Computed values

## Tl4SiS4 (space group P21/c)
r²SCAN+rVV10 results
calculated Eg^dir: 2.25 eV

## LaTaO₄ (space group Cmc2₁)
r²SCAN results
maximum zone-center phonon frequency without the nonanalytic correction: 828 cm^-1
position of the strongest Raman peak between 120 and 400 cm⁻¹: 384 cm^-1
dS/dΩ of the strongest Raman line within 120–400 cm⁻¹: 130.1 10⁻⁹ per cm and steradian
combined scattering efficiency of all Raman peaks from 120 to 400 cm⁻¹ (longitudinal optical phonons omitted): 644.2 10⁻⁹ per cm and steradian
integrated intensity of the strongest Raman peak between 120 and 400 cm⁻¹ relative to the whole spectrum: 12 %
expt.: LaTaO4 (P21/c): highest zone-centre phonon 832 cm⁻¹ (polycrystal, 97.5% dense, infrared reflectivity fit)

## Ti₂PTe₂ (space group R3̄m)
r²SCAN results
V/N: 23 Å^3/atom

## CuGaAl (space group P4mm)
r²SCAN results
formation enthalpy: -0.1 eV/atom

## AgAu2Zn (space group Fm-3m)
PBEsol results
V/N: 16 Å^3/atom

## K₃Cu₃Ta₂S₈ (space group C2/c)
r²SCAN+rVV10 with independent particles and HSE06's gap results
α at λ = 589 nm: 0.00 per μm

## tetragonal Mg₂TiO₄
r²SCAN+rVV10 results
formation enthalpy: -3.2 eV/atom
expt.: Mg2TiO4 (Fd-3m): formation enthalpy -2164 kJ/mol (298 K)

## LiSr2CuH6 (space group Fm-3m)
r²SCAN+rVV10 results
density ρ: 3.93 g/cm³
energy relative to competing phases: 21 meV per atom
E_coh per atom: 2.87 eV/atom

## Tl₂ZrTeO₆ (space group Fm3̄m)
r²SCAN results
optical dielectric constant: 5.65
frequency of the softest optical mode at the Brillouin-zone center: 80 cm^-1
highest Γ-point phonon frequency including LO–TO splitting: 764 cm^-1

## Mg₄Al₄Si₃ (space group Immm)
PBEsol results
V/N: 18 Å^3/atom

## MnAlSi (space group I4mm)
r²SCAN results
formation enthalpy: -0.3 eV/atom

## LaSBr (space group P6̄2m)
HSE06 results
calculated Eg^dir: 2.42 eV

## Ti₂InC MAX phase
r²SCAN results
ρel-ph (T = 300 K, lowest-resistivity direction): 8.74 μΩ·cm
ρ_max/ρ_min over crystal directions: 4.82
Ziman resistivity ρe-ph at T = 77 K (r²SCAN): 1.05 μΩ·cm
r2SCAN relative temperature coefficient of the electron-phonon resistivity, d(ln ρ)/dT, at 300 K: 0.43 % per K
r2SCAN Drude scattering time τ at 300 K: 31.4 fs
Drude plasma frequency calculated with r2SCAN: 3.62 eV

## Na₂BiSbO₆ (space group R3)
an optimally tuned hybrid with spin-orbit coupling results
calculated band gap: 4.0 eV

## ScMoC₂ (space group R3m)
r²SCAN results
calculated band gap: 0.0 eV

## VB₂ (space group I4₁/amd)
r²SCAN results
total magnetic moment per atom: 0.0 μB/atom

## InGaTeO₆ (space group P312), gap: HSE06, wavelength: 1064, thickness: 500
r²SCAN with independent particles and HSE06's gap, where absorption reaches 1 per μm results
remark: by direct transitions alone, 0.18 eV above the indirect gap
E(α = 1 μm⁻¹): 3.00 eV

## RuAsTe (space group P2₁/c)
HSE06 results
calculated band gap: 1.6 eV

## Li₃AlF₆ (space group C2/m)
r²SCAN results
density ρ: 2.71 g/cm³
energy relative to competing phases: 63 meV per atom
E_coh per atom: 4.77 eV/atom

## CsB2C4 (space group Amm2)
r²SCAN results
formation enthalpy: 0.0 eV/atom

## LaBiOS2 (space group P21/m)
HSE06 results
calculated band gap: 1.2 eV
expt.: LaBiOS2 (layered BiS2-type, P4/nmm): band gap 1.1 eV (ceramic, 300 K, ultraviolet photoemission)

## Ba₂CdAs₂ (space group Ibam), temperature: 300
Boltzmann equation in PET-MAD, on a structure that the potential relaxed and DFT didn't results
wave-like tunneling fraction of κL at 300 K from the Boltzmann transport equation with a machine learning potential: 18 %
relative weight of the four-phonon channel in the scattering of phonons that carry heat, from MLIP-based Boltzmann transport at 300 K: 9 %
mean free path above which phonons carry half of the heat at 300 K (Boltzmann transport, machine-learned potential): 10.4 nm

## TeCl (space group C2/m)
r²SCAN results
optical dielectric constant: 8.36

## Pd₂CdGa (space group P4/mmm)
anisotropic Eliashberg theory in PBEsol results
superconducting critical temperature Tc (anisotropic Migdal–Eliashberg): 0.1 K